Calculated properties

Task: estimate the rSCAN result for rhombohedral AlIn₅N₆ in R3, rhombohedral.
Answer: hole effective mass (harmonic mean over directions) 0.267 m_e

Task: estimate the HSE06 hybrid DFT result for w-boron nitride in P6₃mc, hexagonal (+1% biaxial strain in the (10-10) plane).
Answer: calculated direct gap E_g,dir 9.797 eV
As measured, BN (hexagonal (layered), P63/mmc) has a smallest direct gap of 6.42 eV (film, 300 K, photocurrent excitation spectroscopy).

Q: What does DFT (PBEsol) give for trigonal InBNP in P3m1, trigonal?
A: The bulk elastic modulus is 136 GPa.

Q: What does DFT-LDA give for rhombohedral Sb₂Te₃ (antimony telluride) in R3̄m, rhombohedral (remark: doubtful: it includes the strain energy of another functional's geometry)?
A: The relative energy vs. the C2/m polymorph is -58.84 meV per atom.

Q: What does r2SCAN meta-GGA give for a sheet of Sn2SbPCl2?
A: The E_f is -0.40 eV/atom.

Task: estimate the rev-vdW-DF2 result for hexagonal SnTe (tin telluride) in P6₃/mmc, hexagonal.
Answer: E_f -0.12 eV/atom
As measured, SnTe (cubic, Fm-3m) has a formation enthalpy of -61.1 kJ/mol.

Q: What does r2SCAN meta-GGA give for orthorhombic Ti₃CN₂ in Cmcm, orthorhombic?
A: The density of states within about 0.4 eV of the Fermi energy is 0.344 states/eV per atom and the relative energy vs. Cmmm ordering is -2.198 meV per atom.

Task: estimate the DFT (PBE) result for tetragonal AgLaSb₂ in P4/nmm, tetragonal.
Answer: V/N 27.3 Å³ per atom

Q: What does DFT (PBE) give for monoclinic CoMnTe₂S₂ in Pm, monoclinic (+2.4% biaxial strain in the (001) plane) (remark: doubtful)?
A: The V/N is 19.4 Å³ per atom.

Task: estimate the DFT (PBE) result for ilmenite-type zinc metasilicate in R3̄, rhombohedral.
Answer: V/N 9.4 Å³ per atom
When ZnSiO3 (C2/c) is measured, the volume is 11.05 Å³/atom (diffraction).

Q: What does DFT (PBEsol) give for rock-salt indium nitride in Fm3̄m, cubic?
A: The V/N is 12.5 Å³ per atom.
When InN (P63mc) is measured, the volume is 15.39 Å³/atom (diffraction).

Task: estimate the PET-OMat-S (machine-learned potential) result for orthorhombic ordered Hf₀.₄Zr₀.₄Ti₀.₂N in Immm, orthorhombic (-1% biaxial strain in the (010) plane).
Answer: V/N 11.3 Å³ per atom

Q: What does DFT (PBEsol) give for monoclinic Nb₂Pb₃O₈ in C2, monoclinic?
A: The E_f is -2.02 eV/atom.

Q: What does DFT (PBEsol) give for tetragonal Co₂RhTa in P4/mmm, tetragonal?
A: The Debye temperature Θ_D from the average sound velocity is 485.5 K.

Q: What does DFT (PBEsol) give for tetragonal ordered Ga₀.₇₅Al₀.₂₅Sb in P4̄m2, tetragonal?
A: The lowest ω_opt(Γ) (< 0 if imaginary) is 50.44 cm-1.

Q: What does PET-OMat-S (machine-learned potential) give for tetragonal ordered Sn₀.₅Ge₀.₂₅Si₀.₂₅ in P4̄m2, tetragonal (-1% biaxial strain in the (001) plane)?
A: The lowest ω_opt(Γ) (< 0 if imaginary) is 53.99 cm-1.

Q: What does DFT-LDA give for trigonal Sn₂CGe in P3m1, trigonal (remark: doubtful)?
A: The density of states within about 0.2 eV of the Fermi energy is 0.209 states/eV per atom and the mean Fermi velocity ⟨v_F⟩ is 4.266 10⁵ m/s.

Task: estimate the PET-MAD-S 1.6 (machine-learned potential) result for δ-MoN in P63mc (-1.2% biaxial strain in the (0001) plane).
Answer: V/N 9.9 Å³ per atom
In the lab, unstrained MoN (P63mc) shows a volume of 10.01 Å³/atom (diffraction).

Task: estimate the PET-MAD-S 1.6 (machine-learned potential) result for monoclinic ordered CdS₀.₂₅Se₀.₅Te₀.₂₅ in Cm, monoclinic.
Answer: lowest ω_opt(Γ) (< 0 if imaginary) 30.48 cm-1

Q: What does DFT (PBEsol) give for hexagonal Ir₅Y in P6/mmm, hexagonal?
A: The elastic constant C33 is 542.7 GPa, the elastic constant C44 is 106.8 GPa, the ν_H is 0.307, the v_L (polycrystal) is 4.907 km s⁻¹, the shear sound speed (polycrystalline) is 2.588 km s⁻¹ and the Debye temperature Θ_D from the average sound velocity is 335.4 K.

Task: estimate the DFT (PBE) result for FeCo2Au4 in R-3m.
Answer: V/N 15.5 Å³ per atom

Q: What does DFT (PBE) give for Pb3Se2Te in P-3m1?
A: The E_f is -0.51 eV/atom.

Task: estimate the Stillinger-Weber (force field) result for trigonal ordered Cd₀.₇₅Zn₀.₂₅Se in P3m1, trigonal (-0.75% biaxial strain in the (0001) plane).
Answer: V/N 26.1 Å³ per atom

Task: estimate the DFT (PBE) result for Co in Fm-3m.
Answer: V/N 10.8 Å³ per atom
Experimentally, it has a volume of 11.17 Å³/atom (diffraction).